{"formula": "NaCl-type SbY", "xc": "r2SCAN0", "average volume per atom [Å3/atom]": 30, "experiment": "volume = 29.28 Å³/atom (diffraction)"}